{"formula": "V5Al3", "sg": "I-4m2", "xc": "PBEsol", "volume [Å³ per atom]": 13.7}
{"formula": "TiNb5Ni9", "sg": "Cm", "xc": "PBEsol", "volume [Å³ per atom]": 13.1}
{"formula": "RbAuTe", "sg": "P63/mmc", "xc": "PET-OMat-S (machine-learned potential)", "volume [Å³ per atom]": 35.3, "experiment": "volume 32.81 Å³/atom (diffraction)"}
{"formula": "MnPd2Pt2Zn3", "sg": "Pmmm", "xc": "HSE06", "volume [Å³ per atom]": 14.5}
{"formula": "KPdH", "sg": "Cmcm", "xc": "MACE-MPA-0 (machine-learned potential)", "volume [Å³ per atom]": 22.9}
{"formula": "Ag2ZnCoTeO6", "sg": "C2", "xc": "MACE-MPA-0 (machine-learned potential)", "volume [Å³ per atom]": 14.8}
{"formula": "Y4Sc3", "sg": "I4/mmm", "xc": "PBEsol", "volume [Å³ per atom]": 27.6}
{"formula": "Ruddlesden–Popper Sr3Ti2O7", "sg": "I4/mmm", "xc": "HSE06", "volume [Å³ per atom]": 12.8, "experiment": "volume 12.92 Å³/atom (diffraction)"}
{"formula": "TaMo3", "sg": "Fm-3m", "xc": "EAM (force field)", "volume [Å³ per atom]": 16.1}
{"formula": "Mg2Cd2PdPtCu6", "sg": "R3m", "xc": "PBEsol", "volume [Å³ per atom]": 14.7}
{"formula": "orthorhombic zinc germanium nitride", "sg": "Pna2_1", "xc": "PET-OMat-S+D3(BJ) (machine-learned potential)", "volume [Å³ per atom]": 11.5, "experiment": "volume 11.40 Å³/atom (diffraction)"}
{"formula": "YScAu2Ga2", "sg": "P-3m1", "xc": "SevenNet-0 (machine-learned potential)", "volume [Å³ per atom]": 19.8}
{"formula": "MgZn5GeO8", "sg": "Immm", "xc": "r2SCAN", "volume [Å³ per atom]": 10.2}
{"formula": "HgZn2Te3", "sg": "Cc", "xc": "r2SCAN", "volume [Å³ per atom]": 30.6}
{"formula": "Ta2MnFe7Cd2", "sg": "Pm", "xc": "MACE-MPA-0 (machine-learned potential)", "volume [Å³ per atom]": 13.6}
{"formula": "CoNiPt2", "sg": "P-1", "xc": "PBEsol", "volume [Å³ per atom]": 12.9}